{"formula": "Sr₃As₂O₈", "sg": "#166", "case": "(011̄8) surface plane", "xc": "r²SCAN", "surface energy γ [J/m2]": 0.8}
{"formula": "InAsSe", "sg": "#62", "xc": "optB86b-vdW", "crystallographic density Dx [g cm⁻³]": 5.58, "decomposition energy (negative if stable) [meV atom⁻¹]": 37}
{"formula": "Ca2Au4Zn3", "sg": "Cmce", "case": "(010) surface", "xc": "RPBE", "energy of hydrogen adsorption with the revised Perdew–Burke–Ernzerhof (RPBE) functional [eV]": -0.08}
{"formula": "PbBa₂Sb₂O₈", "sg": "#166", "xc": "r²SCAN", "E_form [eV per atom]": -2.0}
{"formula": "ε-Ni₃N", "case": "(112̄1) surface plane", "xc": "RPBE", "energy of oxygen adsorption with the revised Perdew–Burke–Ernzerhof (RPBE) functional [eV]": 0.06, "RPBE-calculated adsorption energy E_ads for CO [eV]": -1.81, "E_ads(O) − E_ads(CO) (RPBE) [eV]": 1.87}
{"formula": "Au₆Rb₄Se₃S₂", "sg": "#157", "case": "(101̄0) surface plane", "xc": "the study of adsorption in HSE06 (starting from r²SCAN+rVV10's structures)", "E_ads of CO (HSE06) [eV]": -0.18}
{"formula": "Ba₃Tl₂ intermetallic", "sg": "#139", "xc": "rev-vdW-DF2", "elongation ratio of the Wulff shape": 1, "ECS flatness": 1.59, "surface area fraction of the dominant form on the equilibrium crystal shape [%]": 34, "mean surface energy of the equilibrium morphology [J/m2]": 0.41, "formation energy at a particle size of 5 nm [eV per atom]": -0.241, "sphericity of the Wulff shape": 0.89}
{"formula": "KCuTiTe3", "sg": "P21/m", "xc": "r²SCAN+rVV10", "E_form [eV per atom]": -0.8}
{"formula": "Al₂Ge₂O₇", "sg": "#15", "xc": "G0W0@r²SCAN", "offset of the lowest direct bandgap above the fundamental bandgap in one-shot GW before excitonic corrections [eV]": 0.00}
{"formula": "zirconium indium antimonide Zr₁₀In₃Sb₃", "sg": "#189", "xc": "r²SCAN+rVV10", "cell volume per atom [Å³ per atom]": 22}
{"formula": "AlCdSbTe", "sg": "#160", "xc": "r²SCAN", "crystallographic density Dx [g cm⁻³]": 5.04, "decomposition energy (negative if stable) [meV atom⁻¹]": 18, "atomisation energy per atom [eV per atom]": 2.77}
{"formula": "Cr3CN", "sg": "Cmcm", "xc": "r²SCAN", "incompressibility [GPa]": 180}
{"formula": "tantalum niobium carbide Ta₅NbC₆", "sg": "#12", "xc": "r²SCAN", "ρλ figure of merit [10⁻¹⁶ Ω m²]": 8.7, "best-axis resistivity scaling figure of merit ρ0 × λ [10⁻¹⁶ Ω m²]": 8.4, "ρλ along the worst axis [10⁻¹⁶ Ω m²]": 8.9, "charge-current spin polarization Pj (majority spin positive) [%]": 0.00}
{"formula": "copper titanium tin sulfide Cu₈TiSn₃S₁₂", "sg": "#1", "case": "(101) surface plane", "xc": "r²SCAN", "surface energy γ [J/m2]": 0.4}
{"formula": "scandium zirconium carbide Sc₅ZrC₄", "sg": "#12", "case": "(001) surface plane", "xc": "r²SCAN", "work function φ [eV]": 2.9}
{"formula": "Mg₃MnNi₈ intermetallic", "sg": "#160", "case": "(011̄8) surface plane", "xc": "r²SCAN", "surface energy γ [J/m2]": 1.9}
{"formula": "magnesium osmium oxide MgOsO₄", "sg": "#65", "xc": "r²SCAN, from the elastic constants", "compressional wave speed in the polycrystal [km/s]": 6.31, "S-wave velocity VS of the polycrystalline aggregate [km/s]": 3.48, "θD from the elastic constants Cij [K]": 511}
{"formula": "hafnium vanadium carbide Hf₂V₂C₃", "sg": "#166", "xc": "r²SCAN", "E_form [eV per atom]": -0.7}
{"formula": "Zr4Os2C", "sg": "Fd-3m", "case": "(211) surface", "xc": "the study of a molecule's splitting in DFT (r²SCAN, on a path from the gas that only a learned potential relaxed)", "remark": "on the first side of (211)", "dissociative adsorption barrier of gas-phase H₂ (r2SCAN) [eV]": 0}
{"formula": "double perovskite InBa₂SbO₆", "xc": "r²SCAN", "rigidity modulus [GPa]": 90, "E-modulus [GPa]": 225}
{"formula": "CdHg₄TeSe₄", "sg": "#119", "xc": "r²SCAN+rVV10", "cell volume per atom [Å³ per atom]": 30}
{"formula": "Zr2Se3", "sg": "C2/m", "xc": "r²SCAN, harmonic", "lowest zone-centre optical mode frequency calculated with r2SCAN (negative if imaginary) [cm^-1]": 61, "highest optical phonon frequency at the Gamma point calculated with r2SCAN without LO/TO splitting [cm^-1]": 259, "minimum r2SCAN phonon frequency at cell-doubling zone-boundary points (negative if imaginary) [cm^-1]": -68, "most negative vibrational frequency with the r2SCAN meta-GGA (0 if all frequencies are real) [cm^-1]": -68, "highest r2SCAN phonon frequency [cm^-1]": 259}
{"formula": "iron platinum nitride Fe₇PtN₂", "sg": "#123", "xc": "r²SCAN", "magnetization M [Bohr magnetons per atom]": 2.0}
{"formula": "GdNi₃ intermetallic", "sg": "#166", "xc": "r²SCAN", "magnetization M [Bohr magnetons per atom]": 1.6, "expt.": "saturation moment per atom 1.637 μB"}